r²SCAN+rVV10 gives luzonite Ga3AlAs4 a formation energy from the elements of -0.5 eV/atom. r2SCAN gives MgPd2 (space group #62) a formation energy from the elements of -0.6 eV/atom. r2SCAN predicts that LuSnSbO6 (space group #33) has a formation energy from the elements of -2.3 eV/atom. r2SCAN predicts that Zn3(BO3)2 (space group Pnnm) has a formation energy from the elements of -2.0 eV/atom. r2SCAN predicts that LiSc2CCl2 (space group #164) has a formation energy from the elements of -1.6 eV/atom. r²SCAN+rVV10 gives Ba4Ge4H (space group Pmc21) a formation energy from the elements of -0.7 eV/atom. r2SCAN predicts that BaTh3Au2Ge4 (space group #166) has a formation energy from the elements of -0.9 eV/atom. r2SCAN predicts that AcPdAs (space group #194) has a formation energy from the elements of -1.4 eV/atom. r2SCAN gives LaLuSeS2 (space group #62) a formation energy from the elements of -2.4 eV/atom. HSE06+D3 predicts that GaAlP2 (space group #160) has a formation energy from the elements of -0.6 eV/atom. r2SCAN gives SrLu11Ir12 (space group #65) a formation energy from the elements of -0.9 eV/atom. r2SCAN predicts that Rh9Te2 (space group P-3) (no spin) has a formation energy from the elements of 0.0 eV/atom. r²SCAN+rVV10 predicts that Cs2CdS2 (space group #139) has a formation energy from the elements of -1.1 eV/atom. optB86b-vdW predicts that TlBiO2Cl2 (space group #51) has a formation energy from the elements of -1.0 eV/atom. r2SCAN predicts that C40 TaSi2 (space group #180) has a formation energy from the elements of -0.5 eV/atom. In experiments on it, the formation enthalpy is -0.405 eV/atom (C40). r2SCAN predicts that spinel CaY2S4 has a formation energy from the elements of -2.4 eV/atom. PBEsol gives K2Li3InS4 (space group #93) a formation energy from the elements of -1.2 eV/atom. r2SCAN predicts that RaZnOS (space group #63) has a formation energy from the elements of -2.0 eV/atom. r2SCAN predicts that nitratine (NaNO3) (space group #167) has a formation energy from the elements of -1.0 eV/atom. Experimentally, it has a formation enthalpy of -467.85 kJ/mol (298 K). r²SCAN+rVV10 predicts that MoAlB MAB phase has a formation energy from the elements of -0.5 eV/atom. Experiment gives it a formation enthalpy of -132 kJ/mol (layered orthorhombic MoAlB, ceramic, 298 K, thermal analysis and calorimetry with literature data for MoB and Al). r2SCAN gives Dy3Cu4Ge4 (space group #71) a formation energy from the elements of -0.7 eV/atom. r2SCAN gives Cu7Sn2S8 (space group #216) a formation energy from the elements of -0.4 eV/atom. r²SCAN+rVV10 gives Sr3SnSe4 (space group #166) a formation energy from the elements of -1.9 eV/atom. r2SCAN predicts that BaIrGa (space group #129) has a formation energy from the elements of -0.5 eV/atom.